{"compound": "CoB₂", "space_group": "Pmmn, No. 59", "method": "PBEsol", "mass density [g/cc]": 5.852, "⟨dNN⟩ [Å]": 1.858, "lattice constant a [Å]": 2.865, "lattice constant b [Å]": 4.317, "unit cell dimension c [Å]": 3.697, "mean bond length between the Co site and its 8 nearest neighbours [Å]": 2.051}
{"compound": "Pd₇Hg", "space_group": "Fm3̄m, No. 225", "method": "r²SCAN", "mass density [g/cc]": 12.65, "⟨dNN⟩ [Å]": 2.799, "lattice constant a [Å]": 7.917, "mean bond length between the Hg site and its 12 nearest neighbours [Å]": 2.799}
{"compound": "Zn₃PI₃", "space_group": "Pm, No. 6", "method": "r²SCAN", "mass density [g/cc]": 4.799, "⟨dNN⟩ [Å]": 2.473, "lattice constant a [Å]": 6.916, "lattice constant b [Å]": 4.139, "unit cell dimension c [Å]": 7.348, "interaxial angle β in the conventional cell [degrees]": 90.11, "experimental value": "Zn3PI3 (disordered defect zincblende, F-43m): density = 4.87 g/cm³"}
{"compound": "CoRhSi₄", "space_group": "P4/mmm, No. 123", "method": "r²SCAN", "mass density [g/cc]": 5.567, "⟨dNN⟩ [Å]": 2.322, "mean nearest-neighbour (NN) distance of cobalt for a coordination number of 8 [Å]": 2.295, "mean nearest-neighbour (NN) distance of rhodium for a coordination number of 8 [Å]": 2.452}
{"compound": "Gd₂CN₂O₂", "space_group": "P3̄m1, No. 164", "method": "PBEsol", "mass density [g/cc]": 6.446, "⟨dNN⟩ [Å]": 1.817, "lattice constant a [Å]": 3.753, "unit cell dimension c [Å]": 8.162, "mean bond length between the Gd site and its 7 nearest neighbours [Å]": 2.397, "experimental value": "a = 3.781 Å (powder X-ray diffraction)"}
{"compound": "IrPSe", "space_group": "P2₁3, No. 198", "method": "HSE06", "mass density [g/cc]": 10.30, "⟨dNN⟩ [Å]": 2.323, "lattice constant a [Å]": 5.798, "mean bond length between the Ir site and its 6 nearest neighbours [Å]": 2.426, "experimental value": "density = 10.3 g/cm³ (pyrite type, 298 K, ordered, X-ray density), a = 5.798 Å (pyrite type, 298 K, ordered)"}
{"compound": "CaInO₆I", "space_group": "P312, No. 149", "method": "r²SCAN", "mass density [g/cc]": 5.114, "⟨dNN⟩ [Å]": 1.975, "lattice constant a [Å]": 5.357, "unit cell dimension c [Å]": 4.937, "mean bond length between the Ca site and its 6 nearest neighbours [Å]": 2.402}
{"compound": "GeSe", "space_group": "P3m1", "method": "r²SCAN+rVV10", "mass density [g/cc]": 4.779, "⟨dNN⟩ [Å]": 2.549, "lattice constant a [Å]": 3.656, "unit cell dimension c [Å]": 4.551, "mean bond length between the Se site and its 3 nearest neighbours [Å]": 2.549, "experimental value": "GeSe (orthorhombic, Pnma): density = 5.56 g/cm³"}
{"compound": "Zr2MnFeRu4", "space_group": "I4/mmm", "method": "r²SCAN", "mass density [g/cc]": 9.442, "⟨dNN⟩ [Å]": 2.711, "lattice constant a [Å]": 6.193, "unit cell dimension c [Å]": 6.397, "mean bond length between the Zr site and its 8 nearest neighbours [Å]": 2.711}
{"compound": "Al₄N₃Sb", "space_group": "Cm, No. 8", "method": "r²SCAN", "mass density [g/cc]": 3.800, "⟨dNN⟩ [Å]": 1.967, "lattice constant a [Å]": 11.60, "lattice constant b [Å]": 3.222, "unit cell dimension c [Å]": 6.466, "interaxial angle β in the conventional cell [degrees]": 100.6}
{"compound": "Nb₃Mo₄Cu", "space_group": "I4/mmm, No. 139", "method": "r²SCAN", "mass density [g/cc]": 9.367, "⟨dNN⟩ [Å]": 2.754, "lattice constant a [Å]": 4.502, "unit cell dimension c [Å]": 12.70, "mean bond length between the Mo site and its 14 nearest neighbours [Å]": 2.937}
{"compound": "AlGaTe3", "space_group": "Cmc21", "method": "r²SCAN+D3(BJ)", "mass density [g/cc]": 5.443, "⟨dNN⟩ [Å]": 2.631, "lattice constant a [Å]": 4.106, "lattice constant b [Å]": 21.20, "unit cell dimension c [Å]": 6.722, "mean bond length between the Al site and its 6 nearest neighbours [Å]": 2.818}
{"compound": "In2BP3", "space_group": "I-4m2", "method": "PBEsol", "mass density [g/cc]": 4.601, "⟨dNN⟩ [Å]": 2.302, "lattice constant a [Å]": 3.746, "unit cell dimension c [Å]": 17.15, "mean bond length between the In site and its 4 nearest neighbours [Å]": 2.487}
{"compound": "LaTaNbIr₂", "space_group": "F222, No. 22", "method": "r²SCAN", "mass density [g/cc]": 12.45, "⟨dNN⟩ [Å]": 2.756, "mean nearest-neighbour (NN) distance of tantalum for a coordination number of 4 [Å]": 2.584, "mean nearest-neighbour (NN) distance of niobium for a coordination number of 4 [Å]": 2.584}
{"compound": "CdTlAs₃O₆", "space_group": "R3, No. 146", "method": "r²SCAN", "mass density [g/cc]": 4.889, "⟨dNN⟩ [Å]": 1.857, "lattice constant a [Å]": 9.843, "unit cell dimension c [Å]": 7.743, "mean bond length between the As site and its 2 nearest neighbours [Å]": 1.739}
{"compound": "Cu2GaAlSeS3", "space_group": "P1", "method": "HSE06", "mass density [g/cc]": 4.231, "⟨dNN⟩ [Å]": 2.301, "lattice constant a [Å]": 5.415, "lattice constant b [Å]": 5.435, "unit cell dimension c [Å]": 6.543, "mean nearest-neighbour (NN) distance of selenium for a coordination number of 4 [Å]": 2.421}